DFT results

AM05 run on VGeSn (space group Fdd2) finished: mean atomic volume = 17.0 Å³ per atom
GFN1-xTB (tight binding) run on Ge₁₁Si (space group Cm) finished: mean atomic volume = 24.2 Å³ per atom
DFT-PBE run on SrCd₃F₈ (space group Pm3̄m) finished: mean atomic volume = 14.5 Å³ per atom
MACE-MPA-0 (machine-learned potential) run on HfGeO₄ (space group P4̄2₁m), biaxially strained by +1.2% in the (001) plane finished: mean atomic volume = 11.3 Å³ per atom; vs experimental value: unstrained HfGeO4 (I41/a): volume = 10.34 Å³/atom (diffraction)
DFT-r2SCAN run on BaZnF₄ (space group Cmc2₁), -0.5% strain applied along the [100] axis finished: mean atomic volume = 14.8 Å³ per atom; vs experimental value: unstrained BaZnF4 (Cmc21): volume = 14.79 Å³/atom (50 K, diffraction)
PET-OMat-S+D3(BJ) (machine-learned potential) run on HfBr₄ (space group P4̄3m) finished: mean atomic volume = 37.4 Å³ per atom
DFT-PBE run on In₃AlGaN₂As₃ (space group Cm) finished: mean atomic volume = 20.8 Å³ per atom
DFT-PBE run on Ti3AlC2 (space group P63/mmc), +2% uniaxial strain along [11-20] finished: mean atomic volume = 12.9 Å³ per atom
DFT-PBE run on MgZnSn₂O₆ (space group R3), biaxially strained by +2% in the (0001) plane finished: mean atomic volume = 12.1 Å³ per atom
SevenNet-l3i5+D3(BJ) (machine-learned potential) run on LaYO₃ (space group P3m1), biaxially strained by -1.5% in the (101̄0) plane finished: mean atomic volume = 14.8 Å³ per atom
PET-OMAD-S (machine-learned potential) run on Hf₃C₂ (space group P6₃/mmc) finished: mean atomic volume = 15.0 Å³ per atom
DFT-PBE run on Fe₃Al₄Sn₆ (space group P6₃/mmc) finished: mean atomic volume = 18.8 Å³ per atom
DFT-PBE run on HfSiSe (space group P4/nmm) finished: mean atomic volume = 18.2 Å³ per atom; vs experimental value: volume = 18.27 Å³/atom (diffraction)
SevenNet-0 (machine-learned potential) run on PbBi2ZrO6 (space group Pmm2) finished: mean atomic volume = 18.1 Å³ per atom
EAM (force field) run on AuCuAl4 (space group Cccm) finished: mean atomic volume = 17.3 Å³ per atom
MACE-MPA-0 (machine-learned potential) run on Co3Ta2Si4 (space group P-3m1) finished: mean atomic volume = 14.4 Å³ per atom